When Pt₅Ag₃ [#65] is calculated with DFT-HSE06, the bulk elastic modulus is 188 GPa.
We ran DFT-HSE06 on SrAu4ZnIn [I-4m2] and found that its bulk elastic modulus is 84 GPa.
When Mg₃ZnTi₂O₈ [#166] is calculated with SevenNet-l3i5 (machine-learned potential), the bulk elastic modulus is 149 GPa.
When CdZnGeS₄ [#82] is calculated with PET-OMat-S+D3(BJ) (machine-learned potential), the bulk elastic modulus is 43 GPa.
We ran DFT-HSE06 on Ba2N2F [C2/c] and found that its bulk elastic modulus is 34 GPa.
We ran DFT-PBEsol on Na₂PbOTe [#123] and found that its bulk elastic modulus is 48 GPa.
When NbAs [#109] is calculated with PET-OMAD-S (machine-learned potential), the bulk elastic modulus is 155 GPa. In experiments on NbAs (I41md), the bulk modulus is 179.6 GPa (tetragonal, powder, 300 K, high-pressure XRD).
When MgAl₂GeO₆ [#146] is calculated with DFT-PBEsol, the bulk elastic modulus is 211 GPa.
When NbNi₃Al₄ [#6] is calculated with DFT-PBEsol, the bulk elastic modulus is 149 GPa.
We ran DFT-r2SCAN on PtCu₂Al₄ [#65] and found that its bulk elastic modulus is 142 GPa.
We ran DFT-r2SCAN on In₃AlGa₂P₆ [#12] and found that its bulk elastic modulus is 91 GPa.
When Ba₂Mg₂As₂O [#139] is calculated with DFT-HSE06, the bulk elastic modulus is 44 GPa.
When In₂S₂BrI [#25] is calculated with rVV10, the bulk elastic modulus is 25 GPa.
When Ba₄Si₂Se₃S₅ [#1] is calculated with DFT-PBEsol, the bulk elastic modulus is 30 GPa.
When Zr2WGe2Si4 [C222] is calculated with PET-MAD-S 1.6 (machine-learned potential), the bulk elastic modulus is 136 GPa.
We ran DFT-PBEsol on SnPb5SiC [I-4] and found that its bulk elastic modulus is 44 GPa.
When ordered Sn₀.₂Ge₀.₁Si₀.₇ [#44] is calculated with DFT-PBEsol, the bulk elastic modulus is 77 GPa.
When YInCu [#107] is calculated with PET-OMAD-S (machine-learned potential), the bulk elastic modulus is 69 GPa.
We ran rVV10 on CN₂OS₂ [#19] and found that its bulk elastic modulus is 13 GPa.
When LaRh2In2B [P4/mmm] is calculated with PET-OMat-S (machine-learned potential), the bulk elastic modulus is 105 GPa.
We ran PET-MAD-S 1.6+D3(BJ) (machine-learned potential) on Sc2SeS2 [Pm] and found that its bulk elastic modulus is 50 GPa.
We ran DFT-HSE06 on Hf3Ag2AuZn6 [Immm] and found that its bulk elastic modulus is 113 GPa.
When BaReF₆ [#148] is calculated with DFT-PBEsol, the bulk elastic modulus is 5 GPa.
We ran rVV10 on Eu₂CuZn [#160] and found that its bulk elastic modulus is 25 GPa.
When ScPS₂Se₂ [#5] is calculated with DFT-PBEsol, the bulk elastic modulus is 28 GPa.
We ran DFT-HSE06 on MgPdNiIn [#216] and found that its bulk elastic modulus is 116 GPa.
When PbLaKSeTe₂ [#63] is calculated with DFT-PBEsol, the bulk elastic modulus is 15 GPa.
When InGaAlSb₃ [#156] is calculated with PET-OMat-S (machine-learned potential), the bulk elastic modulus is 42 GPa.
We ran HISS+SOC on K2ZnPbO4 [P2/m] and found that its bulk elastic modulus is 100 GPa.
We ran SevenNet-l3i5 (machine-learned potential) on Fe₂Pd₃Zn [#123] and found that its bulk elastic modulus is 240 GPa.
When Y₂CuZnP₂O₂ [#115] is calculated with DFT-PBEsol, the bulk elastic modulus is 91 GPa.
When ordered Mg₀.₅Zn₀.₅O [#115] is calculated with DFT-PBEsol, the bulk elastic modulus is 133 GPa.